DFT results

Cu12Sn2SiGe (space group Fmm2), -1% biaxial strain in the (010) plane
functional: PW91
density of states within about 0.4 eV of the Fermi energy: 0.256 states/eV per atom

Rb2TaNbO6 (space group Fm-3m), on the lattice of K2TaNbO6
functional: PBEsol
mean nearest-neighbour distance: 2.158 Å
average of the 12 shortest interatomic distances from the Rb site: 2.820 Å

fcc Ti
functional: WC
density of states within about 0.4 eV of the Fermi energy: 1.625 states/eV per atom

NiAuSn8 (space group C222), +2.4% biaxial strain in the (100) plane
functional: PBEsol
volume per atom: 24.3 Å³/atom

wurtzite CdS (space group P63mc), -2.4% uniaxial strain along [11-20]
functional: GW (G0W0 from PBEsol)
calculated lowest direct bandgap: 1.910 eV
experiment: unstrained CdS (P63mc): band gap = 2.42 eV

L11 NiCu (space group #166), (0001) in-plane biaxial strain of -2%
functional: PBEsol
volume per atom: 10.5 Å³/atom

ordered Hg0.5Zn0.5Se (space group #186)
functional: r2SCAN+SOC
volume per atom: 25.8 Å³/atom

WSe3 (space group #129)
functional: revTPSS
remark: doubtful
density of states within about 0.2 eV of the Fermi energy: 0.192 states/eV per atom

Bi2Ru2O7 pyrochlore, (001) in-plane biaxial strain of -0.5%
functional: LDA
volume per atom: 11.9 Å³/atom

Mn2PCl (space group P3m1), spins ferromagnetic
functional: PBE
density of states within about 0.2 eV of the Fermi energy: 0.736 states/eV per atom
average electron speed at the Fermi level: 1.711 10⁵ m/s
spin polarization P close to the Fermi level: -51.53 %
largest on-site spin moment: 3.556 Bohr magnetons

PbCaHf2O6 (space group #123), pressurized to 6 GPa
functional: PBEsol
harmonic mean of the directional hole effective masses: 0.500 m_e

hexagonal LiZnSb (space group P63mc), at 1.5 GPa
functional: r2SCAN+rVV10
remark: doubtful
CBM effective mass: 0.32 m_e

CuBr, atomically thin sheet, constrained to the CuI lattice
functional: HSE06
calculated lowest direct bandgap: 3.209 eV

La3Au3As4 (space group I-43d)
functional: AM05
remark: doubtful: it includes the strain energy of another functional's geometry
enthalpy of formation: -0.93 eV atom⁻¹

Mg5Zn2O7 (space group I4/mmm), -2.4% uniaxial strain along [001]
functional: rigid-ion Morse (force field)
total energy per atom referenced to zero strain: 4.632 meV/atom
longitudinal stress in uniaxial tension (+) or compression (−): -6.883 GPa

HgAl2Te4 (space group #82), pressurized to 1 GPa
functional: PBEsol
calculated lowest direct bandgap: 1.252 eV